Computed values

optB88-vdW gives WS2 [#194] a calculated Eg (direct) of 1.849 eV. In experiments on WS2 (P63/mmc), the smallest direct gap is 1.97 eV (roughly, as the A exciton's energy, at an unstated temperature, by spectroscopic ellipsometry, on exfoliated multilayer flakes).
PBEsol gives the (110) surface of B2 NiAl [Pm-3m] (22.3 Å film) a mean density of states in a window of roughly ±0.2 eV centred on EF of 0.440 states/eV per atom.
PW91 predicts that a Co(111) slab [#225] (4.0 Å film) has a mean density of states in a window of roughly ±0.2 eV centred on EF of 0.756 states/eV per atom, a spin polarization near EF of -56.77 % and a highest spin moment of any atom of 1.722 μ_B.
PBE+D3(BJ) predicts that As substituting for Te (next to 1 Bi and 2 Sb) in BiSbTe3 [Cm] (16.7% As) has a unit cell dimension a of 15.82 Å, a length of lattice vector b of 4.272 Å, a c-axis length of 8.961 Å, an average nearest-neighbor distance at the 3-coordinate dopant site of 2.796 Å and a volume change per atom of -4.627 %.
PBE gives the (100) surface of Ag3PS4 [Pmn21] (7.5 Å film) (remark: doubtful: it includes the strain energy of another functional's geometry) a surface energy per unit area of 0.21 J/m^2.
PBEsol predicts that HfZrTiN3 [P3m1] has a mean density of states in a window of roughly ±0.4 eV centred on EF of 0.350 states/eV per atom.
PBE predicts that PbCdLa3Ca3 [#166] (remark: doubtful: it includes the strain energy of another functional's geometry) has an enthalpy of mixing ΔH_mix from the R-3m end members Ca3La3Pb2 and Ca3La3Cd2 of 2.783 meV/atom.
PBE gives N-site F (F_N) in NbTaCN [#156] (under -2.4% of biaxial strain in the (0001) plane (on the ordered crystal's own axes), 11.1% F) a mean density of states in a window of roughly ±0.4 eV centred on EF of 0.507 states/eV per atom.
WC gives a sheet of GeCrTe3 [R-3] (2 layers) a magnetization M of 0.60 Bohr magnetons per atom.
r2SCAN predicts that Al-site Zn (Zn_Al) (site 1 of 3) in Al3Ga2P5 [#8] (11.1% Zn) has an average nearest-neighbor distance at the 4-coordinate dopant site of 2.362 Å and a volume change per atom of -0.215 %.
PBE0@PBE predicts that a PbCaTe2(11-20) slab [#166] (9.0 Å film) has an IP of 5.31 eV.
PBE+D3 predicts that SrBaF2Cl2 [#74] has a hole eff. mass (directional harmonic avg.) of 1.467 mₑ and an enthalpy of mixing ΔH_mix from the P4/nmm end members SrFCl and BaFCl of 13.50 meV/atom.
r2SCAN gives the (010) surface of TiTaCoAl3 [Amm2] (3.7 Å film) an average distance from each atom to its closest neighbor of 2.464 Å, a geometric slab thickness excluding atomic radii of 3.248 Å and a shortest nearest-neighbor distance of 2.368 Å.
PBEsol predicts that the (10-10) surface of NiAs-type PtBi [P63/mmc] (7.6 Å film) has a work function φ of 4.25 eV.
PBEsol gives a HgKSb(11-20) slab [#194] (4.8 Å film) an average distance from each atom to its closest neighbor of 2.898 Å, a geometric slab thickness excluding atomic radii of 3.145 Å and a shortest nearest-neighbor distance of 2.681 Å.
PBE gives NiPdGeSi [#31] a unit cell dimension a of 3.448 Å, a length of lattice vector b of 5.572 Å and a c-axis length of 6.025 Å.
PW91 gives Sn2Ge2SSe3 [#6] (remark: doubtful) an effective mass of electrons of 0.29 mₑ.
PET-OMat-S (machine-learned potential) predicts that CoTiLiNaO4 [#8] has a V/N of 10.3 Å^3/atom.
PET-MAD-S 1.6+D3(BJ) (machine-learned potential) predicts that an alpha-Ga2O3(0001) slab (6.7 Å film) has a surface energy per unit area of 1.37 J/m^2.
vdW-DF-cx gives Ga3InP3As [#38] an enthalpy of mixing ΔH_mix from the Amm2 end members In4P3As and Ga4P3As of 34.04 meV/atom.
PET-OMAD-S (machine-learned potential) gives Ga2Al2SbP3 [P3m1] (remark: doubtful: the cell and its end members may not have kept one structure) an enthalpy of mixing ΔH_mix from the P3m1 end members GaAlP2 and GaAlSb2 of 65.46 meV/atom.
PBE+D3(BJ) gives a nanosheet of ZrHf3S4Se4 [#6] (1 layer) a calculated Eg (direct) of 0.696 eV.
r²SCAN+rVV10 gives a sheet of GeBi2Te4 [R3m] (1 layer) (remark: doubtful) an IP of 5.42 eV.
PBE gives a Ga3PAs2(11-20) slab [#156] (3.9 Å film) (remark: doubtful: it includes the strain energy of another functional's geometry) a surface energy per unit area of 0.49 J/m^2.
PBEsol gives a nanosheet of 10H-PbI2 (3 layers) an electron affinity of 4.02 eV.
PBEsol predicts that a CoMnB2(100) slab [#31] (4.5 Å film) has a mean density of states in a window of roughly ±0.2 eV centred on EF of 0.545 states/eV per atom, a spin polarization near EF of -43.30 % and a highest spin moment of any atom of 2.413 μ_B.
PBE gives Pb6S5Se [#10] a V/N of 27.6 Å^3/atom.
PBEsol gives Ba3B6SnGeO16 [#1] (remark: doubtful) a hole eff. mass (directional harmonic avg.) of 7.001 mₑ.
HSE06 predicts that Al2NP [#160] has a calculated HOMO-LUMO energy gap ΔEHL of 0.160 eV.
PBEsol gives Pb-site Al (Al_Pb) in PbS2 [#72] (under +1% of biaxial strain in the (100) plane, 1 in 8) an average nearest-neighbor distance at the 8-coordinate dopant site of 2.804 Å and a volume change per atom of -0.565 %.
PBEsol gives the (10-10) surface of BaTaS3 [P63/mmc] (11.7 Å film) a work function φ of 3.04 eV.
PBEsol predicts that the (11-20) surface of Nb2C [P-3m1] (7.8 Å film) has a work function φ of 3.44 eV.